* Ca$_4$ZnSi$_7$ in No. 187: isotropic Eliashberg theory in PBEsol isotropic Eliashberg T$_c$ 6.0 K
* ZrNbCN in P4/mmm, spin-orbit: if heavy: isotropic Eliashberg theory in r2SCAN isotropic Eliashberg T$_c$ 15.8 K
* delta′-Ti$_2$N: isotropic Eliashberg theory in r2SCAN isotropic Eliashberg T$_c$ 0.0 K
* Li6SrCa6 in Immm: isotropic Eliashberg theory in r2SCAN isotropic Eliashberg T$_c$ 0.0 K
* TaW$_2$ in No. 139, spin-orbit: if heavy: Eliashberg theory (on r2SCAN's linear response, with PBEsol's spin-orbit correction) isotropic Eliashberg T$_c$ 0.0 K, superconducting transition temperature from anisotropic Eliashberg theory in r2SCAN, including any correction for spin-orbit coupling 0.0 K, electron-phonon coupling strength 0.23, α²F-weighted log-average phonon energy from r2SCAN, including any correction for SOC 17.9 meV, linear specific heat coefficient γ$_{el}$ (r2SCAN, incl. any SOC correction) 4.47 mJ/(mol K²), λ⟨ω²⟩ (r2SCAN, with any SOC correction) 91 meV²
* V$_2$Zn in No. 69, spin-orbit: if heavy: isotropic Eliashberg theory in r2SCAN isotropic Eliashberg T$_c$ 2.0 K
* ScZr$_2$ in No. 63: isotropic Eliashberg theory in r2SCAN isotropic Eliashberg T$_c$ 0.5 K
* NbBi$_2$ in No. 140, spin-orbit: if heavy: Eliashberg theory (on r2SCAN's linear response, with PBEsol's spin-orbit correction) isotropic Eliashberg T$_c$ 1.9 K, superconducting transition temperature from anisotropic Eliashberg theory in r2SCAN, including any correction for spin-orbit coupling 2.1 K, electron-phonon coupling strength 0.60, α²F-weighted log-average phonon energy from r2SCAN, including any correction for SOC 11.8 meV, linear specific heat coefficient γ$_{el}$ (r2SCAN, incl. any SOC correction) 7.08 mJ/(mol K²), r2SCAN London penetration depth λ$_L$ in the clean limit, including any SOC correction 82 nm
* LiMg$_2$B$_4$ in No. 166, spin-orbit: if heavy: isotropic Eliashberg theory in r2SCAN isotropic Eliashberg T$_c$ 10.6 K
* PdBi3 in Pnma: isotropic Eliashberg theory in PBEsol isotropic Eliashberg T$_c$ 3.1 K
* Ti$_2$Nb$_2$W$_2$Zn in No. 139, spin-orbit: if heavy: Eliashberg theory (on r2SCAN's linear response, with PBEsol's spin-orbit correction) isotropic Eliashberg T$_c$ 1.6 K, superconducting transition temperature from anisotropic Eliashberg theory in r2SCAN, including any correction for spin-orbit coupling 2.0 K, electron-phonon coupling strength 0.54, α²F-weighted log-average phonon energy from r2SCAN, including any correction for SOC 16.5 meV, linear specific heat coefficient γ$_{el}$ (r2SCAN, incl. any SOC correction) 21.29 mJ/(mol K²), r2SCAN London penetration depth λ$_L$ in the clean limit, including any SOC correction 57 nm
* ScTc$_2$ in No. 139: isotropic Eliashberg theory in r2SCAN isotropic Eliashberg T$_c$ 0.0 K [experimental value: ScTc2 (P63/mmc): superconducting temperature = 10.9 K]
* Al3Ti4N7 in P3m1, spin-orbit: if heavy: isotropic Eliashberg theory in r2SCAN isotropic Eliashberg T$_c$ 19.2 K
* ZrNb$_8$ in No. 139: isotropic Eliashberg theory in r2SCAN isotropic Eliashberg T$_c$ 18.0 K
* Sc$_4$O$_3$N in No. 221: isotropic Eliashberg theory in r2SCAN isotropic Eliashberg T$_c$ 4.6 K
* PdAu$_3$Be$_4$ in No. 146: isotropic Eliashberg theory in r2SCAN isotropic Eliashberg T$_c$ 3.1 K